Experiment gives EuAgBi (P63/mmc) a volume of 27.94 Å³/atom (diffraction). DFT-PBEsol predicts that EuAgBi (space group P63mc) has a mean atomic volume of 26.4 Å³ per atom.
WC gives Ca2MgSe3 (space group P-3m1, #164) a mean atomic volume of 23.6 Å³ per atom.
In experiments on LiO (P63/mmc) at ambient pressure, the volume is 8.47 Å³/atom (diffraction). DFT-PBEsol predicts that lithium peroxide (LiO) (space group P-6m2, #187) (at 8 GPa) has a mean atomic volume of 7.5 Å³ per atom.
DFT-r2SCAN predicts that ScRhTe (space group F-43m, #216) has a mean atomic volume of 20.7 Å³ per atom.
PET-MAD-S 1.6 (machine-learned potential) predicts that BaYPd2Ga2 (space group P-3m1, #164) has a mean atomic volume of 23.4 Å³ per atom.
r2SCAN-L predicts that CaIn2As2 (space group R-3m, #166) has a mean atomic volume of 26.9 Å³ per atom.
DFT-PBEsol predicts that Ti6PdIn (space group Pm-3, #200) has a mean atomic volume of 16.4 Å³ per atom.
rev-vdW-DF2 gives Mn2InSn (space group P4/mmm, #123) (remark: not the ground state) a mean atomic volume of 17.2 Å³ per atom.
DFT-PBEsol predicts that cubic cesium silver bismuth bromide has a mean atomic volume of 35.0 Å³ per atom.
DFT-HSE06 gives Mg4Pt3AuGa2 (space group C2, #5) a mean atomic volume of 17.8 Å³ per atom.
SG4 gives Ag2HgSiSeTe3 (space group Cm, #8) a mean atomic volume of 28.7 Å³ per atom.
rVV10 gives Hf2SnSe6 (space group P-3m1) (+1.5% biaxial strain in the (0001) plane) a mean atomic volume of 26.8 Å³ per atom.
DFT-PBEsol predicts that Ti6FeRuRh4 (space group I4/mmm) has a mean atomic volume of 14.1 Å³ per atom.
SG4 gives ordered HgSe0.5Te0.5 (space group R3m, #160) a mean atomic volume of 31.7 Å³ per atom.
Experimentally, CdTe (F-43m) has a volume of 34.01 Å³/atom (diffraction). DFT-PBEsol gives cadmium telluride (CdTe) (space group R3m, #160) a mean atomic volume of 34.2 Å³ per atom.
DFT-PBEsol gives ordered In0.5Al0.5P (space group P3m1, #156) a mean atomic volume of 22.8 Å³ per atom.
DFT-PBEsol gives TaSn (space group P2_13, #198) a mean atomic volume of 19.6 Å³ per atom.
DFT-r2SCAN gives Zr2Ti3VO2 (space group Imm2, #44) a mean atomic volume of 14.4 Å³ per atom.
HSE12s gives Ti6ZnSn2 (space group P-62m) a mean atomic volume of 17.8 Å³ per atom.
DFT-PBEsol gives LiAcPH (space group P4/nmm, #129) a mean atomic volume of 17.7 Å³ per atom.
PET-OMAD-S (machine-learned potential) gives IrRhPt10 (space group I4/mmm, #139) a mean atomic volume of 14.8 Å³ per atom.
r2SCAN+SOC predicts that SrZn2GeSi (space group Fmm2) has a mean atomic volume of 19.6 Å³ per atom.
MACE-MPA-0 (machine-learned potential) predicts that SrCaCu2Ga2 (space group P-3m1, #164) has a mean atomic volume of 22.4 Å³ per atom.
DFT-HSE06 predicts that Mg4P2O (space group I4/mmm, #139) has a mean atomic volume of 15.4 Å³ per atom.